Computed values

Compound & Symmetry & Theory & Remark & Highest optical phonon frequency at Γ [cm^-1] & lab value \\
\hline
Li2TiWO6 & R3 & HSE & without LO-TO splitting & 868 & - \\
Cs2BiReO6 (cesium bismuth rhenium oxide) & C2/c & r²SCAN & without LO-TO splitting & 994 & - \\
Cs2AgCl (cesium silver chloride) & R-3m & r²SCAN & without LO-TO splitting & 104 & - \\
NaC2O2 & P21/c & r²SCAN+rVV10 & without LO-TO splitting & 1828 & - \\
ZnCl2 & R3 & r²SCAN+rVV10 & without LO-TO splitting & 312 & - \\
PbClF & P31m & r²SCAN+rVV10 & without LO-TO splitting & 303 & - \\
Ba3In2MoO9 (barium indium molybdenum oxide) & P-3m1 & r²SCAN & without LO-TO splitting & 789 & - \\
CsAuP (cesium gold phosphide) & Cmce & r²SCAN+rVV10 & without LO-TO splitting & 421 & - \\
K4HgAs2 (potassium mercury arsenide) & R-3m & r²SCAN+rVV10 & without LO-TO splitting & 232 & - \\
TaNCl2 & Imm2 & r²SCAN+rVV10 & without LO-TO splitting & 824 & - \\
Ba(N3)Cl & P21/m & r²SCAN+rVV10 & without LO-TO splitting & 2142 & - \\
BaAg2S2 (barium silver sulfide) & P-3m1 & r²SCAN & without LO-TO splitting & 255 & - \\
ScTiTaO6 (scandium titanium tantalum oxide) & C2/m & r²SCAN & without LO-TO splitting & 841 & - \\
Ba2CaPbF8 (barium calcium lead fluoride) & P4/mmm & r²SCAN & without LO-TO splitting & 347 & - \\
WOCl3 & Immm & r²SCAN & without LO-TO splitting & 440 & - \\
scheelite LaNbO4 & - & r²SCAN & without LO-TO splitting & 807 & LaNbO4 (monoclinic fergusonite, C2/c): highest zone-centre phonon 803.4 cm⁻¹ (powder, 300 K, Raman spectroscopy) \\